Formula & Space group & Case & Functional & Cell volume per atom [Å³/atom] & experiment \\
\hline
tetragonal tin difluoride & P4$_{1}$2$_{1}$2 & +1% biaxial strain in the (110) plane & PBE & 20.4 & unstrained SnF2 (P212121): volume = 18.11 Å³/atom (diffraction) \\
rhombohedral Mo$_{3}$NbTa & R3m & +3.6% uniaxial strain along [1-100] & PET-OMat-S (machine-learned potential) & 16.9 & - \\
monoclinic ZnMnMgN$_{3}$ & Cc & - & PBE & 11.8 & - \\
wurtzite aluminum monophosphide & - & -3.6% biaxial strain in the (11-20) plane & WC & 19.8 & - \\
trigonal Al$_{3}$Ga$_{5}$Se$_{6}$S$_{2}$ & P3m1 & +2% biaxial strain in the (0001) plane & PBE+D3(BJ) & 24.5 & - \\
stishovite (SiO2) & P42/mnm & at 4 GPa & LDA & 7.6 & SiO2 (P42/mnm) at ambient pressure: volume = 7.77 Å³/atom (300 K, diffraction) \\
NaZnP & P4/nmm & - & PET-OMAD-S (machine-learned potential) & 18.4 & - \\
rhombohedral AlGaO$_{3}$ & R$\bar{3}$ & - & PBEsol+D3 & 9.1 & - \\
Hg6Sb3As & R-3m & - & PBEsol & 29.4 & - \\
tetragonal Pd$_{6}$PtFe$_{7}$ & P4/mmm & +1.5% biaxial strain in the (001) plane & PBEsol & 13.4 & - \\
AlGaB2N4 & Amm2 & +1% uniaxial strain along [001] & MACE-MPA-0 (machine-learned potential) & 8.4 & - \\
tetragonal VTaS$_{5}$ & I4mm & at 0.5 GPa & PBE & 31.6 & - \\